DFT results

monoclinic Ba1 Cu1 Mn1 Te3 (#11), on the lattice of BaCuMnSe3
functional: r2SCAN
density of states within about 0.4 eV of the Fermi level: 0.367 states/eV per atom
spin polarisation near the Fermi level: 57.45 %

tetragonal Pd2 Si2 U1 (#139), +1.2% biaxial strain in the (001) plane
functional: HSE06
computed band gap: 0.00 eV
measured: unstrained Pd2 Si2 U1 (ThCr2Si2 type, I4/mmm): band gap = 0 eV (a metal, no gap)

CsYbSe2 (P63/mmc)
functional: PET-OMat-S (machine-learned potential)
formation energy: -1.71 eV/atom

monoclinic Co1 Fe3 Mn2 (#12), +1.6% biaxial strain in the (001) plane
functional: PBEsol
remark: doubtful
longest distance from Fe to its first shell of neighbours: 2.499 Å
strain normal to the (001) plane: -1.103 %

trigonal Ca2 O3 Zn1 (#164)
functional: SevenNet-l3i5 (machine-learned potential)
formation energy: -2.37 eV/atom

monoclinic Ge2 O4 Pt1 (#14)
functional: GW (G0W0@HSE06)
onset of strong absorption (10 per μm): 3.280 eV
reflectance at 589 nm: 18.71 %
refractive index at 589 nm: 2.525
extinction coefficient at 589 nm: 0.000
refractive index at 193 nm: 2.520
extinction coefficient at 193 nm: 0.971

diamond-cubic Ge (Fd-3m)
functional: LAK
volume: 24.3 Å³/atom
measured: volume = 22.63 Å³/atom (diffraction)

tetragonal Ir1 Mn1 (#123), +3.6% shear strain between [110] and [001]
functional: BLYP+SOC
magnetic moment: 0.00 μB/atom